Crystal & Space group & Method & Volume [Å³ per atom] & lab value \\
\hline
cubic Laves phase HoIr$_{2}$ & - & MS2 & 17.3 & volume = 17.51 Å³/atom (diffraction) \\
hcp Dy & P63/mmc & rev-vdW-DF2 & 30.5 & volume = 31.52 Å³/atom (diffraction) \\
rhombohedral CsYTe$_{3}$O$_{8}$ & #148 & B3LYP & 18.4 & volume = 17.48 Å³/atom (298 K, diffraction) \\
diamond cubic silicon & #227 & HSEsol & 19.9 & volume = 20.02 Å³/atom (diffraction) \\
trigonal EuCd$_{2}$P$_{2}$ & #164 & AM05 & 22.0 & - \\
spinel iron orthogermanate & - & vdW-DF2 & 11.5 & volume = 10.63 Å³/atom (diffraction) \\
monoclinic K$_{2}$WO$_{4}$ (potassium tungstate) & #12 & BLYP & 20.0 & volume = 18.36 Å³/atom (diffraction) \\
rhombohedral boron carbide & #166 & hybrid DFT (HSE06) & 7.3 & - \\
cubic barium stannate & - & LAK & 14.5 & volume = 13.87 Å³/atom (diffraction) \\
beta-silver molybdate & - & DFT (LDA) & 13.3 & volume = 14.45 Å³/atom (298 K, diffraction) \\
zinc-blende beryllium selenide & #216 & BEEF-vdW & 17.6 & - \\
monoclinic Na$_{2}$CdGe$_{2}$Se$_{6}$ & #9 & BEEF-vdW & 29.3 & volume = 27.11 Å³/atom (296 K, diffraction) \\
trigonal Zn$_{3}$In$_{2}$S$_{6}$ & #156 & revPBE+D3 & 21.0 & volume = 22.29 Å³/atom (diffraction) \\
delafossite LaCuO$_{2}$ & #166 & SCAN & 17.9 & volume = 18.10 Å³/atom (diffraction) \\
monoclinic RbPb$_{2}$Cl$_{5}$ & #14 & hybrid DFT (HSE06) & 29.4 & - \\
PdSe & P42/mbc & BEEF-vdW & 21.1 & volume = 19.50 Å³/atom (153 K, diffraction) \\